First-principles data

tetragonal calcium carbide, under 20 GPa pressure | r2SCAN meta-GGA | atomic volume 12.9 Å3/atom [measured: CaC2 (P-1) at ambient pressure: volume 16.32 Å³/atom (diffraction)]
alpha-Sn (Fd-3m) | r2SCAN+rVV10 | atomic volume 34.9 Å3/atom [measured: volume 34.19 Å³/atom (diffraction)]
gahnite (zinc aluminate) | DFT (PBEsol) | atomic volume 9.5 Å3/atom [measured: volume 9.44 Å³/atom (diffraction)]
TiTaRu$_2$ (P4/mmm) | DFT-LDA | atomic volume 14.5 Å3/atom
YGa$_2$ (P6/mmm) | DFT (PBEsol) | atomic volume 20.2 Å3/atom [measured: volume 21.10 Å³/atom (diffraction)]
BaMg$_2$Sb$_2$ (P$\bar{3}$m1) | AM05 | atomic volume 31.9 Å3/atom [measured: volume 31.92 Å³/atom (diffraction)]
half-Heusler LuNiSb | LAK | atomic volume 21.0 Å3/atom [measured: volume 20.04 Å³/atom (diffraction)]
potassium fluoride (Fm$\bar{3}$m), biaxial ε$_∥$ = +2%, (001) plane | PBEsol+D3(BJ) | atomic volume 18.5 Å3/atom [measured: unstrained KF (Fm-3m): volume 19.11 Å³/atom (diffraction)]